Simulation summary

Calculations on Co2Cu (space group C2/m) with LDA yield a net magnetization of 0.95 μ_B/atom.

With MACE-MPA-0 (machine-learned potential), we obtain for GaSb a shear modulus (VRH average) of 25.32 GPa, a Young's modulus (Voigt–Reuss–Hill average) of 64.81 GPa, a second-order elastic constant C11 of 69.12 GPa, a second-order elastic constant C12 of 39.08 GPa, a second-order elastic constant C44 of 35.92 GPa and a ν (Hill average) of 0.280. Experimentally, GaSb (F-43m) has a shear modulus of 34 GPa (polycrystal, 298 K), a Young's modulus of 88 GPa (zincblende, isotropic polycrystal average), a C11 of 89.7 GPa (302 K, ultrasonic pulse-echo), a C12 of 41.2 GPa (302 K, ultrasonic pulse-echo), a C44 of 43.25 GPa (zincblende, single crystal, 298 K) and a Poisson's ratio of 0.31 (zincblende).

With RPBE, we obtain for orthorhombic PtSi (space group #62) a near-Fermi-level density of states (DOS, window half-width ≈ 0.2 eV) of 0.235 states/eV per atom.

With PBE, we obtain for the (110) surface plane of rutile TiO2 (space group #136) (13.0 Å thick) a calculated lowest direct band-gap energy E_dir of 2.101 eV. Experiment gives bulk TiO2 (rutile, P42/mnm) a smallest direct gap of 3.2 eV.

With r²SCAN, we obtain for a sheet of CrSiTe3 (space group R-3) (2 layers) a conduction-band effective mass of 0.35 mₑ.

Calculations on the (10-10) surface of TaNbC2 (space group R-3m) (4.5 Å film) with PBEsol yield a mean NN distance of 2.048 angstrom, a film thickness (nucleus to nucleus) of 3.407 angstrom and a shortest nearest-neighbor distance of 2.005 angstrom.

With PBEsol, we obtain for the (010) surface plane of PbSn2O3 (space group #11) (5.9 Å thick) an E_surf of 0.49 J m⁻².

With PBE, we obtain for the (100) surface plane of CoPdSi2 (space group #4) (4.6 Å thick) a mean NN distance of 2.351 angstrom, a film thickness (nucleus to nucleus) of 2.990 angstrom and a shortest nearest-neighbor distance of 2.306 angstrom.

With RPBE, we obtain for Ni_Co in HfCo2 (space group #227) (1/16 substitution) (remark: doubtful) a M_tot per cell of 7.498 μ_B.

With HSE06@PBE, we obtain for the (100) surface plane of Ga2AlPAs2 (space group #119) (5.9 Å thick) an E_vac − E_CBM of 4.76 eV.

With r²SCAN, we obtain for the (11-20) surface plane of LaYO3 (space group #156) (9.5 Å thick) an E_vac − E_CBM of 0.98 eV.

Calculations on a sheet of InSbSe3 (space group R3m) (2 layers) with HSE06 yield a calculated band gap of 0.76 eV. Measurements on bulk InSbSe3 (α, orthorhombic) find a band gap of 1.1 eV.

With r²SCAN, we obtain for neutral Va_C (site 2 of 4) in NbSi3C4 (space group #156) (32-atom cell, chemical potentials of the pure elements) a formation energy of 2.82 eV.

With HSE06@PBE, we obtain for the (100) surface plane of HfGeO4 (space group #65) (9.8 Å thick) an IP of 8.96 eV.

Calculations on ZnSe2O5 (space group #60) with HSE06@PBE yield a calculated largest gap near E_F of 4.288 eV and a calculated electronic gap between occupied and empty levels of 4.288 eV.

Calculations on neutral Se_S in WSSe (space group #187) (24-site supercell) with r2SCAN+rVV10 yield a calculated largest gap near E_F of 0.920 eV and a calculated electronic gap between occupied and empty levels of 0.920 eV. In the lab, WSSe (P3m1) shows an optical gap of 1.9 eV (film, 1 layer, 0 K, photoluminescence).

With PBEsol, we obtain for the (10-10) surface plane of Cd3MgZn2O6 (space group #157) (10.1 Å thick) an E_surf of 0.74 J m⁻².

With PBE, we obtain for neutral Va_F in cubic AlF3 (32-site supercell) a M_tot per cell of 1 μ_B and a largest local spin magnetic moment μ_spin of 0.076 μ_B.

Calculations on γ-CuI (space group F-43m) with PBEsol yield a n_e − n_o of 0.000.

With PBEsol, we obtain for AlN (space group F-43m) a cell length a of 4.388 angstrom, a mass density of 3.223 g/cm³, a mean NN distance of 1.900 angstrom and an average nearest-neighbor distance around Al (CN = 4) of 1.900 angstrom. When it is measured, a = 4.38 Å (zincblende, metastable polytype). When AlN (wurtzite, P63mc) is measured, the density is 3.25 g/cm³ (300 K).

With MACE-MPA-0+D3(BJ) (machine-learned potential), we obtain for the (001) surface plane of rock salt AgCl (13.6 Å thick) an E_surf of 0.37 J m⁻².

Calculations on the (11-20) surface of InAlPAs (space group P3m1) (4.1 Å film) with PBE yield an E_vac − E_CBM of 3.66 eV.

With r²SCAN, we obtain for the (10-10) surface plane of Mg5Au (space group #155) (7.7 Å thick) a WF of 3.67 eV.

With revTPSS, we obtain for the (110) surface plane of rock salt CaSe (space group #225) (10.5 Å thick) an E_surf of 0.86 J m⁻².